Hf4AlN2Te (space group P-6m2, no. 187); r²SCAN; bulk resistivity at room temperature: 35.7 uOhm cm
Zr2MoRu (space group Fm-3m, no. 225); PBEsol; bulk resistivity at room temperature: 11.3 uOhm cm
PdRh2Ga3 (space group P4/mmm, no. 123); PBEsol; bulk resistivity at room temperature: 26.1 uOhm cm
PdIn (space group P6_3/mmc, no. 194); PBEsol; bulk resistivity at room temperature: 7.8 uOhm cm
ordered CaMg1.5Zn0.5 (space group R-3m, no. 166); r²SCAN; bulk resistivity at room temperature: 14.4 uOhm cm
CaRhSi3 (space group I4mm, no. 107), in the CaRhGe3 lattice; r²SCAN; bulk resistivity at room temperature: 51.7 uOhm cm
NbSiAs (space group P4/nmm); r²SCAN (remark: doubtful); bulk resistivity at room temperature: 41.6 uOhm cm [experimental value: resistivity = 410 μΩ cm (300 K)]
BaPd (space group R-3m, no. 166); r²SCAN (remark: doubtful); bulk resistivity at room temperature: 22.7 uOhm cm
TiIrAl5 (space group P4/mmm, no. 123); r²SCAN; bulk resistivity at room temperature: 19.1 uOhm cm
YScZnIn (space group F-43m, no. 216), in the YScAgIn lattice; r²SCAN (remark: doubtful); bulk resistivity at room temperature: 36.4 uOhm cm
Hf2PdAl3 (space group R-3m); r²SCAN; bulk resistivity at room temperature: 27.8 uOhm cm
Hf3ZrCN3 (space group Immm, no. 71); r²SCAN; bulk resistivity at room temperature: 13.5 uOhm cm